K<sub>2</sub>NaSmCl<sub>6</sub> [P2<sub>1</sub>/c, no. 14] was studied in r²SCAN+rVV10, where its electron mass parallel to the b-axis equals 10 m_e, its electron effective mass m<sub>e</sub>* at 11° from a equals 14 m_e and its electron effective mass at 11° from c* equals 21 m_e. Within r2SCAN meta-GGA, La<sub>2</sub>YSi<sub>2</sub> [P4/mbm, no. 127] is found to have a shear modulus of 45.3 GPa, a tensile modulus of 111 GPa, a Poisson's ratio of 0.23, a volumetric mass density of 5.19 g/cm^3, a bulk modulus B of 67.4 GPa and an A<sub>U</sub> of 0.21. Within r²SCAN+rVV10, RbI<sub>2</sub> [I4/mmm, no. 139] is found to have a ΔE<sub>f</sub> of -1.14 eV/atom. Within r²SCAN shifted to the HSE06 gap, PuClF<sub>2</sub> [Cmcm, no. 63] is found to have an energy at which direct absorption first reaches 1 per micrometre of 3.46 eV, a calculated onset–gap separation (E<sub>onset</sub> − E<sub>gap</sub>) of 0.08 eV, an energy at which direct absorption first reaches 10 per micrometre of 3.48 eV, a direct optical absorption coefficient α at λ = 589 nm of 0.00 per μm and an ideal PCE at 0.5 μm absorber thickness (direct transitions only) of 1.3 %. Within r2SCAN meta-GGA, AgPuO(PO4) [C2/c] is found to have an average volume per atom of 15.0 Å³ per atom. Within r2SCAN meta-GGA, Sc6In5Al [Cmmm] is found to have a largest on-site spin moment (sphere-integrated) of 0.38 μB. Within r2SCAN meta-GGA, AgAu<sub>14</sub>Sn [P4/mmm, no. 123] is found to have an average volume of silver atoms by Bader partitioning of 15.4 Å^3, an average volume of gold atoms by Bader partitioning of 18.1 Å^3 and an average volume of tin atoms by Bader partitioning of 16.4 Å^3. Within r2SCAN meta-GGA, LaCrSi [Pnma] is found to have a ΔE<sub>f</sub> of -0.49 eV/atom. TiNbO<sub>4</sub> [Cm, no. 8] was studied in r²SCAN+U, where its conduction-band density-of-states effective mass equals 3.8 m_e, its effective density of states at the conduction band edge at 300 K equals 1.8e+20 per cm³, its splitting between the lowest CB and the next like-spin CB equals 0.12 eV, its hole mass equals 2.0 m_e, its density of states effective mass of holes equals 3.6 m_e and its effective density of states in the valence band at 300 K equals 1.7e+20 per cm³. Experiment gives Na2BeSi2O6 (Fdd2) a volume of 11.67 Å³/atom (diffraction). Within r2SCAN meta-GGA, chkalovite Na<sub>2</sub>BeSi<sub>2</sub>O<sub>6</sub> is found to have an average volume per atom of 11.5 Å³ per atom. SrNb4O8 [Cm] was studied in r2SCAN meta-GGA, where its mean Bader charge on strontium atoms equals 1.60 e, its mean Bader charge on niobium atoms equals 2.12 e and its mean Bader charge on oxygen atoms equals -1.26 e. Within r²SCAN+rVV10, LaGa<sub>2</sub>Bi [P4/mmm, no. 123] is found to have a shear modulus of 37.3 GPa, a tensile modulus of 92.7 GPa, a Poisson's ratio of 0.24, a volumetric mass density of 8.15 g/cm^3, a bulk modulus B of 60.0 GPa and an A<sub>U</sub> of 0.18.